r²SCAN+rVV10 predicts that ZnHf(BO3)2 (P312) (no spin) has an atomic volume of 9.9 A^3/atom.
r2SCAN predicts that CuY2Si3 (P-6m2, no. 187) has an atomic volume of 18.7 A^3/atom.
r2SCAN predicts that ZnMo2Ti4Ge (R3m, no. 160) has an atomic volume of 15.6 A^3/atom.
PBEsol gives Pt2BaRa (P-6m2, no. 187) an atomic volume of 30.1 A^3/atom.
r2SCAN gives MoPbO4 (Cmcm, no. 63) an atomic volume of 17.0 A^3/atom. When MoPbO4 (I41/a) is measured, the volume is 14.88 Å³/atom (diffraction).
r2SCAN gives AlGaCo2 (Fm-3m, no. 225) an atomic volume of 11.5 A^3/atom.
r²SCAN+rVV10 predicts that ZnBN (R-3m, no. 166) has an atomic volume of 10.9 A^3/atom.
HSE06 gives zircon-type LuAsO4 an atomic volume of 12.7 A^3/atom. Experimentally, it has a volume of 12.53 Å³/atom (diffraction).
r2SCAN gives Ni6Ga2B (Fm-3m) an atomic volume of 10.7 A^3/atom.
r2SCAN predicts that Cu8Li15Si8 (R3m, no. 160) has an atomic volume of 12.2 A^3/atom.
HSE06 gives SnInSbO6 (P312, no. 149) an atomic volume of 11.8 A^3/atom.
PBEsol predicts that HBO2 (P212121, no. 19) has an atomic volume of 7.0 A^3/atom. As measured, HBO2 (P21/c) has a volume of 8.87 Å³/atom (diffraction).